Computed values

fcc lanthanum metal (Fm-3m) / r²SCAN (remark: the structure isn't fully relaxed; the lattice has imaginary phonons at 295 K in one or more functionals) / a 5.291 Å; vs measured: a = 5.291 Å (diffraction)
wurtzite GaN with 4.17% Ca and 4.17% Ti on the cation sublattice, zero pressure, one Ga44Ca2Ti2N48 SQS / r²SCAN (remark: not checked against measurements) / lattice constant a 3.213 Å / c lattice parameter 5.206 Å